Simulation summary

Crystal; Space group; Case; experiment; Functional; Remark; Result
(001)-oriented rock-salt MnO surface; Fm-3m, No. 225; thickness t = 4.3 Å; bulk MnO (Fm-3m): band gap = 3.6 eV; DFT-PBEsol; not the ground state; computed bandgap energy 0.00 eV
(111)-oriented L12 Ni3Pt surface; -; thickness t = 4.2 Å; -; DFT-PBE; -; E_surf 1.74 J/m²
HfZrPtS6; -; neutral Hf vacancy in a sheet, 36-atom cell; -; optB88-vdW; -; CBM depth below vacuum 6.58 eV
AlInSb2; P3m1, No. 156; Ga replacing Al (GaAl), -1% biaxial strain in the (0001) plane, 1/9 doping; -; HSE06@PBE; -; "computed largest eigenvalue gap in the neighborhood of the Fermi level 1.091 eV; computed energy gap between occupied and unoccupied states 1.091 eV"
Sn3Se2Te; P-3m1; (11-20) surface, 6.5 Å film; -; DFT (r2SCAN); -; E_surf 0.47 J/m²
Co; Fm-3m; (111) surface, 10.2 Å film; Co (Fm-3m): mean surface energy = 2.282 J/m² (high temperature, near melting point); EAM (force field); -; E_surf 2.33 J/m²
brookite O2Ti; Pbca, No. 61; -; formation enthalpy = -941.8 kJ/mol (brookite, 298 K); DFT (r2SCAN); doubtful: it includes the strain energy of another functional's geometry; E_f -3.37 eV/atom
GeSiN2O; Cm; (010) surface, 7.5 Å film; -; RPBE; doubtful: it includes the strain energy of another functional's geometry; E_surf 1.70 J/m²